| compound | space group | system | theory | remark | result | experiment |
|---|---|---|---|---|---|---|
| TiMoGeC3 | P3m1 | -0.8% biaxial strain in the (0001) plane | LDA | - | average DOS within approximately ±0.4 eV of the Fermi level 0.196 states/eV per atom | - |
| tetragonal Pt3 Ti1 | I4/mmm | - | HSE06 | - | V/N 15.0 Å³/atom | Pt3 Ti1 (P-3m1): volume = 14.61 Å³/atom (diffraction) |
| CuAu-ordered CuInS2 | - | +3% biaxial (110) strain at constant perpendicular cell length | r²SCAN | - | frequency of the lowest Γ-point optical mode (negative values denote imaginary frequencies) 66.57 cm⁻¹ | - |
| orthorhombic Si3 Ti2 V1 | Amm2 | biaxially strained by -1.6% in the (100) plane | PET-OMat-S (machine-learned potential) | - | V/N 13.9 Å³/atom | - |
| CaPdO3 | P6322 | - | SG4 | - | frequency of the lowest Γ-point optical mode (negative values denote imaginary frequencies) 102.2 cm⁻¹; mean high-frequency relative permittivity 5.422; long-wavelength index of refraction (isotropic average) 2.329 | - |
| tetragonal ordered Ga0.5Al0.5N | P4/mmm | pressure: 6 GPa | WC | - | theoretical energy gap 1.16 eV | - |
| HfTa5C6 | P-3m1 | - | PBEsol | - | V/N 11.1 Å³/atom | - |
| rhombohedral S2 Zr1 | R-3m | - | LDA | - | frequency of the lowest Γ-point optical mode (negative values denote imaginary frequencies) 158.9 cm⁻¹ | - |
| Zr3S4Se2 | P31m | - | rVV10 | - | theoretical energy gap 0.64 eV | - |
| monoclinic Ag3 Cu1 In2 | P2/m | - | r²SCAN | - | mass density 9.523 g/cc; ⟨dNN⟩ 2.827 Å; lattice parameter along the a axis 4.290 Å; unit cell dimension b 3.972 Å; cell length c 6.664 Å; conventional unit-cell parameter β 108.7 ° | - |
| monoclinic ordered SnS0.5Se0.5Te | Pm | - | rVV10 | doubtful: it relaxed to a cell whose proportions differ from the given one's by over 8% | frequency of the lowest Γ-point optical mode (negative values denote imaginary frequencies) 46.12 cm⁻¹ | - |
| trigonal F6 Ga1 Na1 Sn1 | P312 | - | r²SCAN | - | directionally averaged hole effective mass (harmonic mean) 1.102 m₀ | - |
| tetragonal C2 Si1 Ti1 | P-4m2 | pressure: 3 GPa | r²SCAN | - | volume strain εV -1.510 % | - |
| CsRbSnBrCl3I2 | C2 | - | PBEsol | - | V/N 35.3 Å³/atom | - |
| orthorhombic ordered InTe0.5S0.5 | Pmn2_1 | - | PET-MAD-S 1.6 (machine-learned potential) | doubtful: it relaxed to a cell whose proportions differ from the given one's by over 8% | E_f -0.53 eV atom⁻¹ | - |
| tetragonal Co1 Mo1 Ru2 | P4/mmm | - | PBEsol | - | V/N 13.0 Å³/atom | - |